Ni3IrTi4 [No. 166] (+1.6% equibiaxial strain in (0001)) was studied in r2SCAN meta-GGA, where its calculated VBM–CBM gap equals 0.0 eV.

Ga4NAs2P [R3m] (at 2.5 GPa) was studied in PET-OMAD-S (machine-learned potential), where its volume per atom equals 18 Å3/atom.

Cd2GeTe4 [I-42m] was studied in vdW-DF-cx (remark: doubtful), where its hole effective mass (harmonic mean over directions) equals 0.255 m₀.

Ba2PbTeO6 [C2/m] was studied in DFT (PBEsol), where its formation energy per atom equals -1.9 eV per atom.

ordered In2Se0.5S0.5 [No. 166] (external pressure of 2 GPa) was studied in DFT (PBEsol), where its density of electronic states g(E) within roughly 0.4 eV on either side of the Fermi level equals 0.362 states/eV per atom.

V2TiSrO8 [No. 164] (+3.6% biaxial (11-20) strain at constant perpendicular cell length) was studied in r2SCAN meta-GGA, where its conduction-band effective mass equals 1.13 m₀.

BiPbIn [No. 8] was studied in HSE06 hybrid DFT, where its calculated VBM–CBM gap equals 0.0 eV.

antifluorite Rb2O [Fm-3m] (at 1 GPa) was studied in MACE-MPA-0 (machine-learned potential), where its volume per atom equals 26 Å3/atom. Experimentally, Rb2O (Fm-3m) at ambient pressure has a volume of 25.52 Å³/atom (diffraction).

Al6Au5Ag3 [No. 38] (external pressure of 2.5 GPa) was studied in r2SCAN meta-GGA, where its unit cell dimension a equals 4.838 Å, its lattice constant b equals 4.837 Å, its cell parameter along the c axis equals 19.27 Å, its density equals 10.83 g cm⁻³, its ⟨d_NN⟩ equals 2.647 Å and its shortest Al–X distance (X in the first shell) equals 2.579 Å.

Ag2GeS3 [Cmc21] was studied in DFT-LDA, where its conduction-band effective mass equals 0.12 m₀.

Ni3Co3FeMn [No. 99] was studied in MEAM (force field) (remark: without LO-TO splitting), where its highest phonon wavenumber at q = 0 (without LO–TO splitting) equals 292 cm^-1.

Within DFT (PBEsol), Mn3SrO4 [No. 123] (at the lattice parameters of SrCu3O4) (remark: doubtful) is found to have an electron spin polarization in an energy window around E_F of -47.53 %.